First-principles data

cubic OsGe (P2$_{1}$3) by r2SCAN → K$_{0}$ 196 GPa
cuprite (Cu$_{2}$O), Si at the O position by the study of a defect (r2SCAN, against HSE06's band edges) → formation energy of the defect with the Fermi level at mid-gap, under growth conditions that favour it 7.87 eV
tetragonal CePdGa$_{6}$ (P4/mmm) by r2SCAN (remark: the magnetic order is undecided) → net spin moment 0.13 μ_B/atom [measured: saturation moment per atom = 0.1375 μB (layered tetragonal, single crystal, in a saturating field, 2 K, SQUID magnetization)]
orthorhombic Pb$_{23}$SnO$_{24}$ (Amm2) by HSE06+D3 → E$_{form}$ -1.06 eV per atom